Calculated properties

CaGa4O7 in #15, +2.4% uniaxial strain along [100]; GGA-PBEsol; volume: 13.7 Å³/atom [measured: unstrained CaGa4O7 (C2/c): volume = 13.36 Å³/atom (diffraction)]
TiNbRu2Co2 in #44, +1.5% biaxial strain in the (010) plane; HSE06; calculated energy gap: 0.00 eV
PdNi2Ag2In in #156, on the lattice of PdNi2Cu2In; GGA-PBEsol; calculated energy gap: 0.00 eV
Sc2CuC2 in #12, -3% uniaxial strain along [001], other dimensions held; GGA-PBEsol; mean density of states in a window of roughly ±0.2 eV centred on E_F: 0.435 states/eV per atom; strain-induced change in total energy: 6.286 meV atom⁻¹; applied uniaxial stress (σ > 0 for tension): -5.158 GPa